* rhombohedral Pt2Fe3NaO9 (space group R-3c, #167): r²SCAN+U volume 11 Å³ per atom
* rhombohedral Sn6Sr (space group R-3m, #166): r²SCAN+rVV10 volume 34 Å³ per atom
* hexagonal BeMg2O3 (space group P6_1, #169): DFT (r2SCAN) volume 10 Å³ per atom
* monoclinic Bi2FeW (space group C2/m, #12): r²SCAN+rVV10 volume 23 Å³ per atom
* triclinic Ir2Ni2S5 (space group P-1, #2): r²SCAN+rVV10 volume 15 Å³ per atom
* triclinic Ti3Li2NaH3F18 (space group P1, #1): DFT (r2SCAN) volume 12 Å³ per atom
* NbAl2C3 (space group R3m): r²SCAN+rVV10 volume 12 Å³ per atom
* monoclinic Cu5LaSi (space group C2/m, #12): DFT (r2SCAN) volume 16 Å³ per atom
* ScGa5As (space group P1): DFT (r2SCAN) volume 20 Å³ per atom
* monoclinic CrScF5 (space group P2_1/m, #11): r²SCAN+U volume 15 Å³ per atom
* NaCl-type ScP: r²SCAN+rVV10 volume 19 Å³ per atom [observed: volume = 18.74 Å³/atom (diffraction)]
* orthorhombic Pb2S (space group Pmmn, #59): r²SCAN+rVV10 volume 28 Å³ per atom
* triclinic NbBiSb2Te6 (space group P1, #1), no spin: r²SCAN+rVV10 volume 32 Å³ per atom
* triclinic Zn3O5C (space group P1, #1): r²SCAN+rVV10 volume 10 Å³ per atom
* orthorhombic Ga6Fe6Mn (space group Immm, #71): DFT (r2SCAN) volume 14 Å³ per atom
* tetragonal AlGaMg6Li6P8 (space group P-42m, #111): r²SCANh volume 19 Å³ per atom
* monoclinic BeGe2P2 (space group P2, #3): r²SCAN+rVV10 volume 18 Å³ per atom
* TaReIr (space group I41/amd): DFT (r2SCAN) volume 15 Å³ per atom
* β′-MoO3 (space group P2_1/c, #14): r²SCAN+U volume 13 Å³ per atom [observed: volume = 13.18 Å³/atom (diffraction)]
* triclinic Hf4La3N3 (space group P1, #1): DFT (r2SCAN) volume 20 Å³ per atom
* monoclinic Sc2SbTe3 (space group Cm, #8): r²SCAN+rVV10 volume 30 Å³ per atom
* triclinic Ag3B2 (space group P-1, #2): DFT (r2SCAN) volume 13 Å³ per atom
* triclinic TiZrO3 (space group P-1, #2): r²SCAN+U volume 12 Å³ per atom
* triclinic FeY2Li2S5 (space group P-1, #2): DFT (r2SCAN) volume 21 Å³ per atom
* triclinic Si3As2Se3 (space group P-1, #2): r²SCAN+rVV10 volume 25 Å³ per atom
* orthorhombic HoBaLi3O4 (space group Pnma, #62): DFT (r2SCAN) volume 12 Å³ per atom
* orthorhombic Mn4MgGe3 (space group Amm2, #38): DFT (r2SCAN) volume 17 Å³ per atom
* monoclinic AlLaSiS5 (space group C2/c, #15): r²SCAN+rVV10 volume 21 Å³ per atom
* tetragonal InGdO2 (space group P4/nmm, #129): DFT (r2SCAN) volume 17 Å³ per atom
* monoclinic RuLu2O5 (space group C2/m, #12): hybrid DFT (HSE06) volume 13 Å³ per atom
* OsGa2 (space group I4/mmm): r²SCAN+rVV10 volume 14 Å³ per atom
* monoclinic AgSbS2 (space group P2_1/c, #14): DFT (r2SCAN) volume 23 Å³ per atom [observed: AgSbS2 (C2/c): volume = 23.17 Å³/atom (diffraction)]